Benchmark for SrNi5As3 (Cmcm)

Debye temperature
- calculated, r²SCAN: 372 K
- expt.: 338 K (from the low-temperature heat capacity, on a single crystal)

Band gap
- calculated, GGA-PBE: 0.00 eV
- calculated, r²SCAN: 0.00 eV
- expt.: 0 eV (a metal, no gap)